Simulation summary

ZnZrF6 (zinc hexafluorozirconate) (R-3), uniaxial strain ∥ [0001]: -1.6%
functional: ωB97X
theoretical Eg: 13.57 eV

KLiTe (P63/mmc)
functional: PBEsol
static dielectric constant κ: 8.5

W4RhAl5 (P4/m)
functional: r2SCAN
density: 10.90 g cm⁻³
avg. NN distance rNN: 2.610 angstrom
unit cell dimension a: 7.245 angstrom
c lattice constant: 2.825 angstrom
mean distance between the tungsten site and the 8 closest atoms: 2.749 angstrom

SiGeS2Se2 (Imma)
functional: rev-vdW-DF2
average electron effective mass: 0.29 m_e

Mg3ZnO4 (C2/m), (010)-plane biaxial strain: +1.6%
functional: HSE06
theoretical Eg: 4.95 eV

SrNiCuZn (R3m)
functional: HSE06
mean atomic volume: 20.4 Å^3/atom

In2GaAlP4 (Pm)
functional: GFN1-xTB (tight binding)
mean atomic volume: 23.9 Å^3/atom

Ge5Si3 (R3m), -1.2% uniaxial strain along [11-20]
functional: GFN1-xTB (tight binding)
mean atomic volume: 23.3 Å^3/atom

HgZn3SeTe3 (R3m), at 2 GPa
functional: HSE06
mean atomic volume: 27.9 Å^3/atom

Sc2N (R-3m)
functional: HSEsol
mean atomic volume: 15.5 Å^3/atom

Cs2HgF5 (P4/mmm)
functional: PBEsol
lowest optical-branch frequency at the BZ center (negative for an imaginary mode): 34.56 cm^-1

Ti4In3 (P6/mmm)
functional: LDA
mean atomic volume: 18.0 Å^3/atom

Pt2Te (P63/mmc)
functional: optB86b-vdW
density of states N(E) averaged over approximately EF ± 0.2 eV: 0.495 states/eV per atom

Hf2ZrTi3N6 (C2/m), uniaxial strain ∥ [100]: +0.8%
functional: r2SCAN
remark: without LO-TO splitting
highest Γ-point phonon frequency: 552 cm^-1

Cd2ZnTe3 (Imm2)
functional: DD-r²SCANH
theoretical Eg: 1.95 eV

CuGePTe (R3m)
functional: PBEsol
mean atomic volume: 22.8 Å^3/atom

D022 VPd3 (I4/mmm), +4.5% shear strain between [100] and [001]
functional: LDA
theoretical Eg: 0.00 eV

ZrSi2-type hafnium disilicide, (010)-plane biaxial strain: +0.5%
functional: PET-OMat-S (machine-learned potential)
mean atomic volume: 16.5 Å^3/atom
expt.: unstrained HfSi2 (Cmcm): volume = 16.23 Å³/atom (diffraction)

AgAu4Sn (F-43m)
functional: MACE-MPA-0 (machine-learned potential)
remark: without LO-TO splitting
highest Γ-point phonon frequency: 197 cm^-1

RuRh3 (P-6m2)
functional: WC
density of states N(E) averaged over approximately EF ± 0.2 eV: 1.350 states/eV per atom
average Fermi velocity: 4.025 10⁵ m/s

Mg2Hg2SSe3 (P3m1), -3% biaxial strain in the (10-10) plane
functional: PBEsol
theoretical Eg: 0.00 eV

Ti2NiAg (Fm-3m), on the lattice of Sc2NiAg
functional: OFR2
density of states N(E) averaged over approximately EF ± 0.2 eV: 1.145 states/eV per atom
average Fermi velocity: 2.495 10⁵ m/s
spin polarization near the Fermi level: 24.06 %
maximum local spin moment: 0.753 μ_B

ScCo4Au (F-43m)
functional: SevenNet-0 (machine-learned potential)
Hill-averaged shear modulus GH: 44.36 GPa
Hill-averaged Young's modulus: 122.4 GPa
elastic stiffness coefficient c11: 223.3 GPa
elastic stiffness coefficient c12: 143.0 GPa
elastic stiffness coefficient c44: 47.40 GPa
ν_VRH: 0.380

RhPtCu2Te8 (C2/m)
functional: vdW-DF2
mean atomic volume: 29.5 Å^3/atom